DFT results

We ran GFN1-xTB (tight binding) on Al7P6Sb (space group Cm, #8) and found that its average volume per atom is 21.8 A^3/atom. When chalcopyrite AlAgS2 (space group I-42d, #122) (at 2 GPa) is calculated with HSE, the calculated band gap Eg is 3.27 eV. Experiment gives AlAgS2 (chalcopyrite, I-42d) at ambient pressure a band gap of 3.13 eV. We ran HSE on ZrCu2CaS4 (space group I222, #23) (at 3 GPa) and found that its calculated band gap Eg is 0.69 eV. We ran r2SCAN+rVV10 on Au4InSn2Sb (space group I4/mmm) and found that its near-Fermi-level density of states (DOS, window half-width ≈ 0.2 eV) is 0.404 states/eV per atom. When BiSb3S3 (space group R-3m, #166) (-1% biaxial strain in the (0001) plane) is calculated with r2SCAN+D3(BJ), the strain perpendicular to the (0001) plane is 1.643 %. When Heusler GaCo2Fe is calculated with r²SCAN, the average volume per atom is 11.4 A^3/atom. Experimentally, it has a volume of 11.80 Å³/atom (diffraction). We ran Hartree-Fock on TiTlSe2 (space group C2/c, #15) and found that its magnetic moment per atom is 0.25 Bohr magnetons per atom. We ran r2SCAN+D3(BJ) on C5H5N3S (space group P-1) and found that its average volume per atom is 10.4 A^3/atom. When HgSiCl6 (space group R-3, #148) is calculated with LDA, the directionally averaged hole effective mass (harmonic mean) is 1.559 mₑ. We ran GGA-PBEsol on NiCoSc2O6 (space group P21/c, #14) and found that its degree of spin polarisation around EF is 28.02 % and its largest local spin magnetic moment μ_spin is 0.660 μ_B. We ran HSE06+D3 on Sc3SbSe2Te4 (space group Pm, #6) and found that its calculated minimum direct band gap is 1.269 eV and its 50th-percentile optical transition energy is 4.056 eV. When Mo3Se2S2Te2 (space group Cm) is calculated with r2SCAN+rVV10, the shortest S nearest-neighbour distance is 2.412 Å and the longest S–neighbour distance in the first coordination sphere is 2.428 Å.